Calculated properties

compound & symmetry & method & static dielectric constant & observed \\
\hline
LuAlF$_{6}$ & P2$_{1}$/m, No. 11 & r2SCAN & 9 & - \\
RbNbB$_{2}$O$_{6}$ & Cc, No. 9 & r2SCAN & 11 & - \\
NaBi$_{5}$S$_{8}$ & C2/m, No. 12 & r2SCAN+rVV10 & 75 & - \\
LuNbO4 & I41/amd & r2SCAN & 15 & LuNbO4 (C2/c): static permittivity 17.4 (ceramic, microwave frequency (GHz)) \\
NaAlF$_{4}$ & Pnma, No. 62 & r2SCAN & 7 & - \\
K2GeF6 & P-3m1 & r2SCAN & 6 & - \\
RbLiSnO$_{2}$ & C2/m, No. 12 & r2SCAN & 9 & - \\
Li4(CN2)F2 & C2/m & HSE06 & 6 & - \\
B-V$_{2}$O$_{5}$ & - & r2SCAN & 93 & V2O5 (Pmmn): static permittivity 13.84 \\
Li$_{2}$BeH$_{4}$ & Fd-3m, No. 227 & r2SCAN & 9 & - \\
Sc(SCN)Cl2 & Pmc21 & r2SCAN+rVV10 & 8 & - \\
β-Mg$_{3}$As$_{2}$ & P-3m1, No. 164 & r2SCAN & 22 & - \\
GeAsSe & Pnna, No. 52 & r2SCAN & 10 & - \\
Cs$_{2}$Nb$_{3}$TcO$_{12}$ & R3m, No. 160 & r2SCAN & 58 & - \\
CaO & - & r2SCAN & 14 & static permittivity 11.8 (283 K, dielectric measurement at 2 MHz) \\
BiNbO$_{4}$ & P2/c, No. 13 & PBE & 70 & BiNbO4 (phase not stated): static permittivity 41.5 (ceramic, at 4.8 GHz) \\
KZnP & P6$_{3}$/mmc, No. 194 & r2SCAN+rVV10 & 10 & - \\
3R-CuAlO$_{2}$ & - & HSE06 & 8 & static permittivity 5.5 (single crystal, along c, polarized infrared reflectance) \\
Na$_{2}$MgSnS$_{4}$ & I-42m, No. 121 & r2SCAN & 6 & - \\
scheelite-type AgTcO$_{4}$ & - & r2SCAN & 9 & - \\
SrMg$_{2}$In$_{2}$N$_{4}$ & Cm, No. 8 & r2SCAN & 19 & - \\
GaGeSiAs & R3m, No. 160 & r2SCAN & 14 & - \\
TiS$_{2}$ & P-3m1, No. 164 & r2SCAN & 117 & static permittivity 80.1 (in the basal plane, lattice plus electronic part, without free carriers, infrared reflectivity) \\
NaPO$_{3}$NH$_{3}$ & P6$_{3}$, No. 173 & r2SCAN & 5 & - \\
Mg(IO$_{3}$)$_{2}$ & P2$_{1}$, No. 4 & HSE06 & 6 & - \\
Li$_{2}$MoO$_{3}$S & Pmn2$_{1}$, No. 31 & r2SCAN+rVV10 & 7 & - \\
Li$_{4}$BN$_{2}$(N$_{3}$) & P2/m, No. 10 & r2SCAN & 6 & - \\
Pb$_{3}$GeS$_{4}$ & P-1, No. 2 & r2SCAN & 39 & - \\
BiPaO4 & I41/amd & r2SCAN & 47 & - \\
CsNaAc$_{2}$O$_{4}$ & R3m, No. 160 & r2SCAN & 16 & - \\
CaV$_{2}$O$_{6}$ & C2/m, No. 12 & r2SCAN & 11 & static permittivity 10.2 (monoclinic, ceramic, microwave frequency, 95.5% dense) \\
CsSi4(SeH)3Se7 & R3 & r2SCAN+rVV10 & 7 & - \\